Calculated properties

According to DFT-PBEsol, monoclinic P$_{4}$W (C2/c) has an average volume per atom of 16.0 Å³/atom. According to hybrid DFT (HSE06), tetragonal Sc$_{2}$Te (I4/mmm) ((001) biaxial strain, ε = +3%) has an average volume per atom of 23.3 Å³/atom. According to DFT (LDA), HgMg5S3Se3 (P3m1) has an average volume per atom of 24.0 Å³/atom. According to DFT-PBEsol, CaZn2P2 (P-3m1) (-1.5% biaxial strain in the (0001) plane) has an average volume per atom of 18.1 Å³/atom. Experiment gives unstrained CaZn2P2 (P-3m1) a volume of 19.31 Å³/atom (diffraction). At the DFT-PBEsol level, tetragonal Ir$_{2}$Nb$_{2}$Sr (I4/mmm) shows an average volume per atom of 20.8 Å³/atom. According to vdW-DF2, monoclinic Br$_{2}$Cl$_{4}$Cs$_{2}$Ti (C2/m) has an average volume per atom of 32.6 Å³/atom. At the hybrid DFT (HSE06) level, tetragonal SnTiZn$_{2}$ (P4/mmm) shows an average volume per atom of 16.7 Å³/atom. According to hybrid DFT (HSE06), Pt7Ni (Fm-3m) (+2% biaxial strain in the (001) plane) has an average volume per atom of 15.0 Å³/atom. At the optB88-vdW level, cubic MoSnW$_{6}$ (Pm$\bar{3}$) shows an average volume per atom of 16.6 Å³/atom. At the rMS-RPBEl level, cubic Cu$_{4}$InMg (F$\bar{4}$3m) shows an average volume per atom of 14.4 Å³/atom. According to DFT (LDA), rhombohedral CaClSTl (R3m) has an average volume per atom of 25.6 Å³/atom. According to DFT (r2SCAN), Na2CdSnS3Se (Cm) has an average volume per atom of 27.6 Å³/atom.